crystal & space group & system & theory & remark & atomic volume [Å3/atom] & experiment \\
\hline
orthorhombic Sn2SrSe3 & Immm, no. 71 & - & optB86b-vdW & - & 28.5 & - \\
rhombohedral IrBaF6 & R-3m, no. 166 & -1.5% biaxial strain in the (11-20) plane & r2SCAN meta-GGA & - & 14.5 & unstrained IrBaF6 (R-3): volume = 14.38 Å³/atom (293 K, diffraction) \\
La2GaTe & P4/mmm & - & TM & - & 31.7 & - \\
Ba3Sc2Cu2O5Se2 & I4/mmm & - & DFT (PBEsol) & - & 16.8 & - \\
monoclinic Nb2Sr2O7 & C2/m, no. 12 & - & DFT-LDA & - & 17.0 & Nb2Sr2O7 (Cmc21): volume = 13.58 Å³/atom (diffraction) \\
orthorhombic Cd2MgTe3 & Cmc21, no. 36 & -0.75% uniaxial strain along [001] & DFT (PBEsol) & - & 33.8 & - \\
TaWS2Se2 & P3m1 & - & optB88-vdW & - & 20.7 & - \\
triclinic H3BOF4 & P-1, no. 2 & - & HSE06+D3(BJ) & - & 9.7 & volume = 9.84 Å³/atom (diffraction) \\
orthorhombic CuCd2Ti6 & Fmmm, no. 69 & +1.5% uniaxial strain along [010] & r2SCAN meta-GGA & - & 17.2 & - \\
rhombohedral ZnHg4S2Te3 & R3m, no. 160 & - & PBE0 & - & 30.1 & - \\
hexagonal RuNbGe & P-6m2, no. 187 & - & rev-vdW-DF2 & - & 15.7 & - \\
Au2In & I4/mmm & - & MACE-MPA-0 (machine-learned potential) & - & 20.0 & - \\
ZrO2 & C2/m & - & OFR2 & - & 14.8 & ZrO2 (P21/c): volume = 11.72 Å³/atom (diffraction) \\
orthorhombic As2Se5 & Fdd2, no. 43 & - & r2SCAN meta-GGA & - & 38.4 & - \\
Mo2TiSi3 & Amm2 & +1.5% uniaxial strain along [010] & MACE-MPA-0 (machine-learned potential) & - & 14.3 & - \\
cubic ordered InSb0.25As0.75 & Pm-3m, no. 221 & - & GFN1-xTB (tight binding) & - & 20.9 & - \\
hexagonal CdSrOTe & P63mc, no. 186 & - & AM05 & - & 25.7 & - \\
L10 PtCo & - & -2% uniaxial strain along [001] & revTPSS & - & 12.9 & unstrained PtCo (P4/mmm): volume = 13.34 Å³/atom (diffraction) \\
monoclinic Mn2CaAs2 & P21/m, no. 11 & - & DFT (PBEsol) & doubtful & 17.2 & - \\
tetragonal SnCu2BeTe4 & I-4, no. 82 & -1.6% uniaxial strain along [100] & HISS & - & 26.8 & - \\
Sr4PtAu & P4/mmm & - & DFT (PBEsol) & - & 33.8 & - \\
tetragonal InZrSc & I4mm, no. 107 & - & MACE-MPA-0 (machine-learned potential) & doubtful: it relaxed to a cell whose proportions differ from the given one's by over 8% & 22.8 & - \\
triclinic Pt2S2SeTe & P1, no. 1 & - & rVV10 & - & 21.3 & - \\
Sc2AlGaN4 & C2/m & -1.2% biaxial strain in the (001) plane & DFT-LDA & - & 9.7 & - \\
tetragonal GaHg2AgS4 & I-42m, no. 121 & +2% biaxial strain in the (001) plane & PET-OMat-S (machine-learned potential) & - & 24.7 & - \\
zinc-blende BeSe & F-43m, no. 216 & -1.5% biaxial strain in the (001) plane & r2SCAN meta-GGA & - & 16.9 & - \\
B2 NiMn & Pm-3m & - & HSE06 hybrid DFT & - & 13.0 & volume = 13.23 Å³/atom (diffraction) \\
orthorhombic HgZnAu4Cd2Ba2 & C222, no. 21 & - & HISS & - & 25.6 & - \\
rhombohedral ordered Ge0.125Si0.875 & R3m, no. 160 & - & GFN1-xTB (tight binding) & - & 22.2 & - \\
tetragonal InSr2 & I4/mmm, no. 139 & - & DFT (PBEsol) & - & 38.8 & - \\
In2AlGaAs2Sb2 & Pm & -3% biaxial strain in the (001) plane & DFT (PBEsol) & - & 27.3 & - \\
KGaTe2 & I-42d & - & r2SCAN meta-GGA & - & 36.4 & - \\